[GGA-PBE] Cs2Sn2Cl3Br3 [P4mm, tetragonal]: electron effective mass = 0.42 m_e
[DFT-LDA] CoAuAs4 [C2/m]: theoretical band gap = 0.00 eV
[GGA-PBE] ZrSiC2 [P3m1, trigonal]: volume = 13.5 Å³/atom
[RPBE] CdF2, sheet (remark: without LO-TO splitting): highest zone-center phonon = 317 cm-1
[rSCAN] InGaSe2, sheet (remark: doubtful): electron affinity = 4.43 eV
[r²SCAN] KFeSe2 (potassium iron selenide) [C2/c, monoclinic], (001) biaxial strain, ε = -1%: volume = 27.7 Å³/atom
[DFT-LDA] ordered In0.5Al0.5Sb [R3m, rhombohedral]: bulk modulus = 52 GPa
[PET-OMat-S (machine-learned potential)] Ga2InB3N6 [P3m1]: bulk modulus = 211 GPa
[PET-OMAD-S (machine-learned potential)] La2Y2Si3 [P-6m2], at 3 GPa: volume = 29.0 Å³/atom
[rSCAN] w-indium nitride: shear modulus (Hill average) = 60.09 GPa, Young's modulus (Hill average) = 158.1 GPa, elastic constant C11 = 231.4 GPa, elastic constant C12 = 114.9 GPa, elastic constant C13 = 90.05 GPa, elastic constant C33 = 236.0 GPa [measured: C12 104 GPa (wurtzite, 300 K); InN (P63mc): C11 225 GPa (film, grazing-incidence inelastic x-ray scattering), C13 108 GPa (film, grazing-incidence inelastic x-ray scattering), C33 265 GPa (film, grazing-incidence inelastic x-ray scattering)]
[r²SCAN] MgCdZn3S5 (magnesium cadmium zinc sulfide) [R3m, rhombohedral] (remark: doubtful: it includes the strain energy of another functional's geometry): formation energy = -1.05 eV/atom
[GGA-PBEsol] NaSb (sodium antimonide) [P4/mmm, tetragonal], cell parameters taken from NaBi: density of states within about 0.2 eV of the Fermi level = 0.414 states/eV per atom, mean Fermi velocity = 9.597 10⁵ m/s
[GGA-PBEsol] Re2Si (rhenium silicide) [P6_3/mmc, hexagonal], cell parameters taken from Fe2Si: mean distance to the nearest neighbour = 2.321 Å, mean distance from the Re site to its first shell of neighbours = 2.514 Å
[PBE+U] EuPt6Ga2Al4 intermetallic [Immm, orthorhombic]: lattice constant a = 5.491 Å, lattice constant b = 8.454 Å, lattice constant c = 9.474 Å
[GGA-PBE] tin(II) iodide (SnI2), 2D sheet: lowest optical phonon at the zone centre (negative if imaginary) = 56.61 cm⁻¹
[PBE+SOC] L10 AuCu [P4/mmm, tetragonal], (001) biaxial strain, ε = +1%: density of states within about 0.2 eV of the Fermi level = 0.309 states/eV per atom
[DFT-LDA] ordered Mg0.5Hg0.5Se [R3m, rhombohedral]: volume = 26.6 Å³/atom
[HSE] Li2H2SbCl [Pm], at 5 GPa: theoretical smallest direct gap = 1.090 eV
[Stillinger-Weber (force field)] Hg3S2Se [Cm] (remark: without LO-TO splitting): highest zone-center phonon = 343 cm-1
[MACE-MPA-0 (machine-learned potential)] yttrium niobate (YNbO4) [P2_1, monoclinic], +2.25% uniaxial deformation along [001], cell otherwise fixed: energy relative to the unstrained cell = 4.613 meV/atom, uniaxial stress, positive in tension = 5.255 GPa
[PBE+D3(BJ)] 3R-WSe2 [R3m], at 1 GPa: change in volume = -1.855 %
[SevenNet-l3i5 (machine-learned potential)] Ga2AlBN4 [Pm] (remark: without LO-TO splitting): highest zone-center phonon = 866 cm-1
[GGA-PBE] hcp gold: bulk modulus = 144 GPa [measured: Au (Fm-3m): bulk modulus 169 GPa (polycrystal, hard-drawn)]
[DFT-LDA] NbMoS4 (niobium molybdenum sulfide) [P-6m2, hexagonal]: density of states at the Fermi level = 0.421 states/eV per atom